First-principles data

We ran DFT-r2SCAN on BiLa2Te (space group No. 59) and found that its calculated density is 7.160 g/cm³ and its average nearest-neighbor distance ⟨dNN⟩ is 3.280 Å.
When Ga2NiCo2IrFe2 (space group No. 115) is calculated with vdW-DF-cx, the magnetic moment is 1.1 μB/atom.
When La3Cu2 (space group I4/mmm) is calculated with DFT (LDA), the density of states N(E) averaged over approximately EF ± 0.2 eV is 1.138 states/eV per atom.
When TiSn2O4 (space group No. 135) (+3% uniaxial strain along [110]) is calculated with DFT-r2SCAN, the cell length a is 8.641 Å, the unit-cell parameter c is 5.910 Å, the calculated density is 5.261 g/cm³, the average nearest-neighbor distance ⟨dNN⟩ is 2.017 Å, the minimum distance from Ti to its nearest neighbors is 1.971 Å and the largest Ti–ligand distance in the first coordination shell is 2.003 Å. In experiments on unstrained TiSn2O4 (P42/mbc), a = 8.492, c = 5.923 Å (X-ray diffraction).
We ran DFT-r2SCAN on ThCs2Cl6 (space group No. 225) and found that its volume per atom is 35 Å³/atom. As measured, ThCs2Cl6 (P-3m1) has a volume of 33.68 Å³/atom (diffraction).
When In2Sc2N3F3 (space group No. 5) is calculated with evGW0@r²SCAN, the onset energy of strong light absorption (abs. coeff. 10/μm) is 3.777 eV, the reflectivity at 589 nm is 14.83 %, the refractive index at 589 nm is 2.253, the imaginary refractive index (589 nm) is 0.000, the refractive index at 193 nm is 2.067 and the imaginary refractive index (193 nm) is 1.382.
We ran rev-vdW-DF2 on GeSi4C2 (space group No. 160) (remark: doubtful: it includes the strain energy of another functional's geometry) and found that its ΔEf is 0.4 eV per atom.
When Rh2PtMn (space group No. 123) (at 2.5 GPa) is calculated with PBEsol+DMFT, the largest screened d-shell local moment in the paramagnetic phase is 3.692 Bohr magnetons and the largest instantaneous d-electron local moment is 3.851 Bohr magnetons.
We ran MS-PBEl on SrHOCl (space group No. 186) (+1.5% biaxial strain in the (11-20) plane) (remark: doubtful) and found that its hole conductivity effective mass (directional harmonic mean) is 2.364 m₀.
We ran GW (G0W0@r²SCAN) on Ga2Ru (space group No. 70) and found that its theoretical minimum direct energy gap is 1.464 eV.
When Mn6MgSe5Te2 (space group No. 160) is calculated with PBEsol+DMFT, the largest screened d-shell local moment in the paramagnetic phase is 4.831 Bohr magnetons and the largest instantaneous d-electron local moment is 4.848 Bohr magnetons.
When Sn3TaSe8 (space group No. 156) is calculated with MS1 (remark: doubtful: it includes the strain energy of another functional's geometry), the ΔEf is -0.4 eV per atom.
We ran r²SCAN+D3(BJ) on In4Sc2Te3S5 (space group No. 6) (+2.25% shear strain between [100] and [010]) and found that its average nearest-neighbor distance ⟨dNN⟩ is 2.569 Å, its minimum distance from Sc to its nearest neighbors is 2.501 Å and its largest Sc–ligand distance in the first coordination shell is 2.997 Å.
When Ti6Ge2Si (space group No. 189) is calculated with PET-MAD-S 1.6 (machine-learned potential), the volume per atom is 16 Å³/atom.
We ran CAM-B3LYP on Na4C4P3N (space group No. 25) (remark: doubtful: it includes the strain energy of another functional's geometry) and found that its energy relative to the ordered Fmm2 structure is -0.733 meV/atom.
We ran LDA (VWN) on Al2Cr (space group No. 191) (remark: doubtful) and found that its mean Fermi speed is 2.288 10⁵ m/s.
When SiSe2 (space group No. 14) is calculated with DFT-r2SCAN, the electron effective mass is 0.93 m₀.
We ran SevenNet-0 (machine-learned potential) on UAg2 (space group Cmcm) and found that its K0 is 74 GPa.
We ran WC on SrCu2Se2 (space group No. 164) and found that its electron effective mass is 0.07 m₀.
We ran DFT (LDA) on ScRe5 (space group C2/m) and found that its density of states N(E) averaged over approximately EF ± 0.2 eV is 0.812 states/eV per atom.
We ran PBEsol+D3(BJ)-ATM on bcc Ar (space group No. 229) and found that its volume per atom is 42 Å³/atom.
We ran DFT-PBEsol on Hg2SSe (space group No. 59) and found that its volume per atom is 22 Å³/atom.
We ran r²SCAN+D3(BJ) on In2Al4As5P (space group P3m1) and found that its theoretical Eg is 1.3 eV.
We ran DFT-PBEsol on ScB2YN4 (space group Pmm2) and found that its volume per atom is 10 Å³/atom.
When 1T-VTe2 (space group P-3m1) (+0.5% uniaxial strain along [0001]) is calculated with rev-vdW-DF2, the magnetic moment is 0.3 μB/atom.
When ScCuV2O7 (space group C2) is calculated with DFT-HSE06, the calculated density is 3.730 g/cm³, the average nearest-neighbor distance ⟨dNN⟩ is 1.763 Å, the cell length a is 7.068 Å, the unit cell dimension b is 8.414 Å, the unit-cell parameter c is 5.013 Å and the β (conventional cell) is 105.7 degrees.
When CuRh4Mo (space group No. 97) is calculated with PET-OMat-S (machine-learned potential), the second-order elastic constant C11 is 232.7 GPa, the second-order elastic constant C12 is 274.1 GPa, the second-order elastic constant C13 is 160.4 GPa, the second-order elastic constant C33 is 279.7 GPa and the second-order elastic constant C44 is 14.85 GPa.
When Pt3Fe2Mn5 (space group No. 123) is calculated with WC, the magnetic moment is 1.9 μB/atom.
When Zr3B2 (space group No. 127) is calculated with DFT-r2SCAN, the cell length a is 6.535 Å, the unit-cell parameter c is 3.554 Å, the calculated density is 6.461 g/cm³ and the average nearest-neighbor distance ⟨dNN⟩ is 2.283 Å.
When AlPd3 (space group No. 194) is calculated with PBEsol+DMFT, the theoretical Eg is 0.0 eV.
When Ga2AsSb (space group No. 160) is calculated with LAK (remark: doubtful: the gap is so narrow that the bands may be crossed or inverted), the theoretical minimum direct energy gap is 0.094 eV. As measured, GaAs0.5Sb0.5 (alloy, F-43m) has a band gap of 0.81 eV.
When C20H20S2 (space group No. 2) (at 2 GPa) is calculated with rMGGAC (remark: doubtful), the electron effective mass is 2.44 m₀.